First-principles data

monoclinic aluminum antimonate (AlSbO4) (P21), at 1.5 gigapascals by GGA-PBE → calculated density 3.290 g/cc, mean NN distance 1.774 angstrom, shortest distance between aluminum and a neighbouring atom 1.741 angstrom
rhombohedral CoIrSi4 (R-3m), at 2 gigapascals by r²SCAN → calculated bandgap energy 0.00 eV
KNaH2S2 (Pm), -0.5% biaxial strain in the (001) plane by GGA-PBE (remark: doubtful) → lattice parameter a 4.205 angstrom
tetragonal germanium dioxide (GeO2) (P41212) by r²SCAN → E_form -1.73 eV/atom [lab value: GeO2 (phase not stated): formation enthalpy -535 kJ/mol, or -1.85 eV/atom]
rhombohedral AuNi (R-3m), (0001) biaxial strain, ε∥ = -3%, ε⊥ = 0 by MACE-MPA-0 (machine-learned potential) → E_strain 32.43 meV per atom, direction-averaged in-plane stress σip (positive for tension) -13.03 GPa
tetragonal Al2Mo (I4/mmm) by PET-MAD-S 1.6 (machine-learned potential) → mean atomic volume 15.1 Å³ per atom
tetragonal Al3As2Sb (I-4m2) by GGA-PBEsol → calculated density 3.911 g/cc, mean NN distance 2.509 angstrom, lattice parameter a 4.137 angstrom, cell parameter along the c axis 17.49 angstrom, average distance from the Al site to its 4 nearest neighbors 2.532 angstrom
trigonal ordered CdS0.5Se0.5 (P3m1) by GGA-PBE → single-crystal elastic constant C33 80.42 GPa, single-crystal elastic constant C44 13.34 GPa
GePb3C3Sn (R3m) by TPSS → density of states within about 0.2 eV of the Fermi energy 0.380 states/eV per atom
Sr4AlNbO8 (C2/m) by GGA-PBE → E_form -2.91 eV/atom
monoclinic GeNi2Pt2Si3 (Pm), uniaxial [010] strain of +1% by PET-OMat-S (machine-learned potential) → mean atomic volume 14.1 Å³ per atom
tetragonal O6SnSr2Ti (P4/mmm), initial space group P4/mmm by WC → calculated min. direct gap 2.319 eV
B1 lanthanum phosphide, +1.2% (001) biaxial strain by GGA-PBE → calculated density 4.987 g/cc, mean NN distance 3.014 angstrom, shortest P–neighbor distance in the first coordination shell 3.014 angstrom, distance from P to its farthest first-shell neighbor 3.063 angstrom, strain along the (001) plane normal -0.405 % [lab value: unstrained LaP (cubic, Fm-3m): density 5.18 g/cm³ (theoretical density)]
hexagonal gallium arsenide (GaAs) (P63/mmc) by BLYP → mean atomic volume 22.0 Å³ per atom [lab value: GaAs (F-43m): volume 22.59 Å³/atom (diffraction)]
tetragonal ordered InP0.5As0.5 (I-42d), +0.8% (100) biaxial strain by PET-MAD-S 1.6+D3(BJ) (machine-learned potential) → E_strain 0.790 meV per atom, direction-averaged in-plane stress σip (positive for tension) 0.580 GPa
tetragonal C2Co3Li2Ni3 (P-4m2) by GGA-PBEsol → density of states within about 0.2 eV of the Fermi energy 0.739 states/eV per atom, DOS spin polarization near EF -58.67 %, maximum local spin moment 0.440 μ_B
trigonal Al2In4P3Sb3 (P3m1) by GGA-PBEsol → lattice parameter a 4.299 angstrom, cell parameter along the c axis 21.09 angstrom, calculated density 4.780 g/cc, mean NN distance 2.565 angstrom, shortest P–neighbor distance in the first coordination shell 2.361 angstrom, distance from P to its farthest first-shell neighbor 2.602 angstrom
CsCl-type cesium iodide (Pm-3m) by HSE06 → calculated min. direct gap 4.783 eV [lab value: band gap 6.1 eV (CsCl type)]
monoclinic AlN4Y3 (Pm) by SevenNet-l3i5 (machine-learned potential) → compression modulus 121 GPa
trigonal CdIMnP (P3m1) by GGA-PBEsol → density of states within about 0.2 eV of the Fermi energy 0.503 states/eV per atom, ⟨vF⟩ 3.603 10⁵ m/s, DOS spin polarization near EF -21.00 %, maximum local spin moment 3.687 μ_B
tetragonal CaO4Sn2Zn (P4mm) by PBE+D3(BJ) (remark: doubtful) → effective mass of electrons 0.79 mₑ
SrTiO3 (P63/mmc) by AM05 → effective mass of electrons 0.63 mₑ [lab value: SrTiO3 (Pm-3m): electron mass 1.8 mₑ (roughly, a density-of-states mass, at light doping, below 9 K, from the electronic specific heat, on Nb-doped single crystals)]
trigonal MoS3SeW (P3m1), -1.5% (0001) biaxial strain by PBE+D3(BJ) (remark: without LO-TO splitting) → highest Γ-point phonon frequency 448 1/cm
trigonal ordered HgS0.75Se0.25 (P3m1) by GGA-PBEsol → single-crystal elastic constant C44 12.70 GPa, Poisson's ratio from the Hill-averaged bulk and shear moduli 0.379, isotropic aggregate VP 3.161 km/s, speed of sound (shear waves, polycrystal) 1.396 km/s, Debye temperature from elastic constants 157.9 K